compound, symmetry, system, theory, calculated VBM–CBM gap [eV], experimental value
Au₅Sn, R32, pressurized to 15 GPa, DFT (PBEsol), 0.00, "Au5Sn (R32) at ambient pressure: band gap 0 eV (a metal, no gap)"
lanthanum orthovanadate (LaVO₄), I4₁/a, pressurized to 1.5 GPa, HSE06 hybrid DFT, 4.69, "LaVO4 (monoclinic monazite, P21/c) at ambient pressure: band gap 3.5 eV (powder)"
In2S3, R-3c, -, DFT-LDA, 0.23, "In2S3 (β, I41/amd): band gap 2.1 eV (indirect)"
Cd2MnI6, P-31m, -, HSE06 hybrid DFT, 3.05, -
GeSi₂, P3m1, -2.4% [0001] uniaxial strain, HSE06 hybrid DFT, 0.89, -
Mg₄ZnSe₂Te₃, R3m, -, HSE03, 1.74, -
AuCd₂GaO₄, I4̄2m, -, r2SCAN meta-GGA, 0.00, -
Mg₃ScGaO₆, R3m, -, DD-r2SCANH, 5.93, -
NbAu₃, P4/nmm, -, HISS, 0.00, -
Zr₂GeTiO₈, I4̄, same cell size and shape as Zr₂GeSiO₈, HSE06 hybrid DFT, 5.07, -
MgZn₃Se₂STe, Cm, -, TPSSh, 2.01, -
SnHfO₃, P2₁/m, -, WC, 1.79, -
YCu₅Te, P4/mmm, -, HSE06 hybrid DFT, 0.00, -
ZrCo₂P₂, P3̄m1, pressurized to 1.5 GPa, HSE06 hybrid DFT, 0.00, -
TiMo₂Al₉, Fmmm, -, HSEsol, 0.00, -
NaMoTl₂F₆, Fm3̄m, -, HSE06 hybrid DFT, 2.73, -
Be₂Hg₂Se₃S, Pm, -, HSE06 hybrid DFT, 1.47, -
NaPtAgGe₂, I4̄m2, -, HSE06 hybrid DFT, 0.00, -
WMoSi₄C₆, P3m1, -, HSE12s, 0.00, -
Al3AsSb2, P3m1, -, r2SCAN+D3(BJ), 0.85, -
Sn₂CuIn, P4/mmm, -, HSE12s, 0.00, -
Mg₂ZnO₃, Cc, -1.2% (001) biaxial strain, HSE06 hybrid DFT, 4.24, -
CdLa3O, Pm-3m, -, HSE12s, 0.00, -
IrAsTe, P2₁3, -, DFT-LDA, 0.67, -